Calculated properties

formula, space group, system, method, remark, calculated smallest direct gap [eV], observed
monoclinic AlGa2InO6, Cm, pressure: 9 GPa, HSE06@PBE, -, 4.127, -
BAlN2, P3m1, -, PBEsol, -, 4.795, -
vacancy-ordered double perovskite SnRb2Br6, -, (110) in-plane biaxial strain of +3%, PBE0@PBE, -, 3.014, -
rock salt LiCl, Fm-3m, -, HSE06@PBE, -, 7.764, band gap = 9.4 eV (NaCl structure)
orthorhombic Cu2CsF3, Cmcm, -, PBE+rVV10L, -, 1.032, -
ZrSnS4, -, "sheet, on the lattice of ZrSnSe4", LDA, -, 0.527, -
trigonal AlGaInP3, P3m1, -, HSE06, -, 2.026, -
K6NBr3, Fm-3m, on the lattice of K6NI3, r2SCANh, -, 0.533, -
monoclinic AlY2BN4, Cm, pressure: 5 GPa, PBE0@PBE, -, 4.091, -
rhombohedral Ta2AgLiO6, R3, "under biaxial strain of -1.5% in the (0001) plane, other dimensions fixed", PBEsol, -, 2.151, -
rhombohedral Cs6OCl4, R-3c, -, LAK, -, 2.343, -
cubic TaK2SbO6, Fm-3m, pressure: 9 GPa, HSE06@PBE, -, 4.765, -
rhombohedral Ta2CuLiO6, R32, -, PBE, -, 0.929, -
rhombohedral GaInAs2, R3m, lattice parameters set to InGaP2 values, LDA, -, 0.316, "Ga0.5In0.5As (alloy, F-43m): band gap = 0.72 eV (polycrystal, 300 K, direct, n = 5e16 to 2.5e18 cm-3, photoconductivity)"
rhombohedral TaLi2SbO6, R-3, -, revPBE, -, 3.557, -
orthorhombic Ti2PbBaO6, Pmm2, -, HSE06, -, 3.421, -
hexagonal HfC, P6_3mc, -, LDA, -, 0.799, -
orthorhombic Cd3SeTe2, Imm2, lattice parameters set to Hg3SeTe2 values, r²SCAN, -, 0.853, -
tetragonal SnTiCa2O6, I4/m, lattice parameters set to Sr2TiSnO6 values, PBEsol, -, 2.825, -
P2S3, P21/c, -, HSE06@PBE, -, 2.340, -
orthorhombic Tl2Cs2Br3Cl3, Fmm2, -1.6% [010] uniaxial strain, r2SCAN0, -, 2.788, -
trigonal InScYN3, P3m1, -3% [0001] uniaxial strain, GW (G0W0 from PBE), -, 2.960, -
Hf2Zr3O10, I4/mmm, +2% biaxial strain in the (001) plane, r²SCAN, -, 3.654, -
cubic NaSbF6, Fm-3m, -, PBE0@PBE, -, 8.219, -
rhombohedral Ga7Te10, R32, +2.4% [1-100] uniaxial strain, PBEsol, -, 0.844, -
cinnabar-type HgSe, P3_121, "under biaxial strain of +4.5% in the (10-10) plane, other dimensions fixed", r2SCAN+D3(BJ), -, 1.368, unstrained HgSe (F-43m): band gap = 0.0 eV (zero-gap material)
orthorhombic ZrP2S6, Fdd2, -, GLLB-SC, -, 3.661, -
tetragonal AlScY2O6, P4/mmm, -, WC, -, 2.368, -
H2HfMoO6, R-3, -, HSE06@PBE, -, 3.626, -
Ta2O5, Pbam, -, PBE0, -, 5.207, "Ta2O5 (Amm2): band gap = 4.0 eV (powder, diffuse reflectance)"
rhombohedral AlB5N6, R3, pressure: 6 GPa, PBEsol, -, 5.399, -
monoclinic SiGe, Cm, -1.5% [100] uniaxial strain, HSE06@PBE, "doubtful: the step to a band edge, which was taken from another method's bands, may not hold here", 0.905, -